Calculated properties

crystal & space group & system & theory & remark & result & measured \\
\hline
Sc3InN4 & I4/mmm, #139 & Sn substitutional on In (Sn_In), substituted fraction x = 1/4 & SCAN & - & calculated widest gap near the Fermi level 1.058 eV; calculated gap between filled and empty levels 0.000 eV & - \\
MgCd5STe5 & P3m1, #156 & - & HSE & - & calculated widest gap near the Fermi level 1.587 eV; calculated gap between filled and empty levels 1.587 eV & - \\
K2AcBiSe4 & P2/m, #10 & neutral Cu in an interstitial position (Cu_i), 32 atoms/cell & HSE & - & calculated widest gap near the Fermi level 2.320 eV; calculated gap between filled and empty levels 0.000 eV & - \\
spinel nickel germanate & - & Cr substitutional on Ge (Cr_Ge), substituted fraction x = 1/4 & HSE & - & calculated widest gap near the Fermi level 2.747 eV; calculated gap between filled and empty levels 2.747 eV; net spin moment of the cell 18 μB; largest spin moment on one atom 1.828 μB & - \\
stannite-type CZTSe & - & Sc substitutional on Sn (Sc_Sn), substituted fraction x = 1/4 & r²SCAN+D3(BJ)-ATM & - & calculated widest gap near the Fermi level 0.211 eV; calculated gap between filled and empty levels 0.000 eV & undoped Cu2ZnSnSe4 (I-4): band gap = 1.0 eV \\
KNa2Ag3P2 & R-3m, #166 & - & AM05 & - & calculated widest gap near the Fermi level 0.609 eV; calculated gap between filled and empty levels 0.609 eV & - \\
CsSrBi & P4/nmm & K substituting for Sr, 1 in 8 & r²SCAN & doubtful & calculated widest gap near the Fermi level 1.074 eV & - \\
SrCaGa4O8 & Imm2, #44 & neutral Sr interstitial (Sr_i), 28 atoms/cell & HSE12 & - & calculated widest gap near the Fermi level 4.340 eV; calculated gap between filled and empty levels 4.340 eV & - \\
Zn4As2Se & Cmcm & Sb substituting for Zn (4-fold site), 1 in 16 & HSE & - & calculated widest gap near the Fermi level 0.414 eV; calculated gap between filled and empty levels 0.414 eV; net spin moment of the cell 1 μB; largest spin moment on one atom 0.416 μB & - \\
CaHfN2 & R-3m, #166 & P substitutional on N (P_N), substituted fraction x = 1/14 & HSE & - & calculated widest gap near the Fermi level 1.206 eV; calculated gap between filled and empty levels 1.206 eV & - \\
FrLiHgSe2 & I-4m2, #119 & S substitutional on Se (S_Se), substituted fraction x = 1/10 & HSE12s & - & calculated widest gap near the Fermi level 1.690 eV; calculated gap between filled and empty levels 1.690 eV & - \\
InSb5Te9 & P1, #1 & - & HSE06+D3(BJ) & - & calculated widest gap near the Fermi level 0.295 eV; calculated gap between filled and empty levels 0.295 eV & - \\
HfV2WO10 & P4, #75 & neutral O interstitial (O_i), 28 atoms/cell & HSE & - & calculated widest gap near the Fermi level 2.288 eV; calculated gap between filled and empty levels 2.288 eV & - \\
FrNaH2 & P4/nmm, #129 & neutral Na vacancy defect (Vac_Na), 32 atoms/cell & AM05 & doubtful: the moment doesn't fit the electron count, so bands are partly filled on this k-mesh & calculated widest gap near the Fermi level 2.494 eV; calculated gap between filled and empty levels 0.000 eV & - \\
ilmenite-type zinc metastannate & - & Mg substitutional on Sn (Mg_Sn), substituted fraction x = 1/8 & DD-RSH-CAM & - & calculated widest gap near the Fermi level 2.554 eV; calculated gap between filled and empty levels 1.733 eV; net spin moment of the cell 2 μB; largest spin moment on one atom 0.554 μB & undoped ZnSnO3 (R-3): band gap = 3.7 eV (powder, optical absorption) \\
zinc-blende GaN & F-43m & Cl substituting for N, 1 in 16 & DD-PBE0 & doubtful: the moment doesn't fit the electron count, so bands are partly filled on this k-mesh & calculated widest gap near the Fermi level 1.463 eV; calculated gap between filled and empty levels 0.000 eV; net spin moment of the cell 1.5 μB; largest spin moment on one atom 0.046 μB & undoped GaN (cubic, F-43m): band gap = 3.3 eV \\
α-nickel molybdate & - & W substitutional on Mo (W_Mo) (site 1 of 2), substituted fraction x = 1/4 & HSE & - & calculated widest gap near the Fermi level 4.252 eV; calculated gap between filled and empty levels 4.252 eV; net spin moment of the cell 8 μB; largest spin moment on one atom 1.747 μB & undoped NiMoO4 (C2/m): optical gap = 2.81 eV (powder, UV-Vis diffuse reflectance) \\
delafossite copper indium oxide & - & Rh substitutional on In (Rh_In), substituted fraction x = 1/7 & GGA-PBEsol & - & calculated widest gap near the Fermi level 0.485 eV; calculated gap between filled and empty levels 0.485 eV & - \\
Ba3CaF8 & I4/mmm, #139 & - & LDA (VWN) & - & calculated widest gap near the Fermi level 6.241 eV; calculated gap between filled and empty levels 6.241 eV & - \\
Sr4BiTe2Br & I4/mmm & neutral Br-on-Bi antisite, 32-atom cell & HSE & - & calculated widest gap near the Fermi level 1.563 eV; calculated gap between filled and empty levels 0.000 eV & - \\
rutile stannic oxide & P4_2/mnm, #136 & Rh substitutional on Sn (Rh_Sn), substituted fraction x = 1/16 & DD-r²SCANH & - & calculated widest gap near the Fermi level 3.132 eV; calculated gap between filled and empty levels 3.132 eV; net spin moment of the cell 1 μB; largest spin moment on one atom 0.677 μB & undoped SnO2 (rutile, P42/mnm): band gap = 3.7 eV (0 K) \\
Y4Zn2Ge2AsN7 & Pm, #6 & pair in the far arrangement & GW (G0W0 from r²SCAN) & - & calculated widest gap near the Fermi level 2.131 eV; calculated gap between filled and empty levels 2.131 eV & - \\
Bi2Sb2Se3Te3 & C2/m, #12 & neutral Se interstitial (Se_i), 30 atoms/cell & PBEsol+D3(BJ) & - & calculated widest gap near the Fermi level 0.330 eV; calculated gap between filled and empty levels 0.330 eV & - \\
CuZrI6 & C2, #5 & neutral Zr vacancy defect (Vac_Zr), 32 atoms/cell & HSE06+D3(BJ) & doubtful & calculated widest gap near the Fermi level 0.657 eV & - \\
SrAgTeF & P4/nmm & - & r²SCAN-L & - & calculated widest gap near the Fermi level 1.720 eV; calculated gap between filled and empty levels 1.720 eV & - \\
Ti2Pt2GaSb & I-42d, #122 & - & r²SCAN & - & calculated widest gap near the Fermi level 0.925 eV; calculated gap between filled and empty levels 0.925 eV & - \\
MnPbTeO6 & P312, #149 & - & HSE & not the ground state & calculated widest gap near the Fermi level 2.240 eV; calculated gap between filled and empty levels 2.240 eV; largest spin moment on one atom 2.767 μB & - \\
LiLa2FeO6 & R-3, #148 & Lu substitutional on La (Lu_La), dopant: Lu, 12.5% & DD-RSH-CAM & not the ground state & calculated widest gap near the Fermi level 1.873 eV; calculated gap between filled and empty levels 1.873 eV; net spin moment of the cell 12 μB; largest spin moment on one atom 3.449 μB & - \\
MnF2 (manganese difluoride) & Pbcn, #60 & Al substitutional on Mn (Al_Mn), substituted fraction x = 1/8 & HSE & doubtful: the moment doesn't fit the electron count, so bands are partly filled on this k-mesh & calculated widest gap near the Fermi level 4.273 eV; calculated gap between filled and empty levels 0.000 eV; net spin moment of the cell 5.25 μB; largest spin moment on one atom 4.682 μB & undoped MnF2 (phase not stated): band gap = 9.9 eV (polymorph uncertain) \\
Rb2ZrClBr5 & I4mm, #107 & Se substitutional on Cl (Se_Cl), substituted fraction x = 1/4 & GGA-PBEsol & doubtful: the cell's symmetry or starting geometry may have kept it from a lower structure & calculated widest gap near the Fermi level 1.940 eV; calculated gap between filled and empty levels 0.000 eV & - \\
BaUSi2O8 & Cmcm, #63 & neutral Si interstitial (Si_i), 24 atoms/cell & BLYP+U+D3(BJ)-ATM & doubtful & calculated widest gap near the Fermi level 1.373 eV & - \\
In3GaSe3S & R3m, #160 & - & r²SCANh & - & calculated widest gap near the Fermi level 1.364 eV; calculated gap between filled and empty levels 1.364 eV & - \\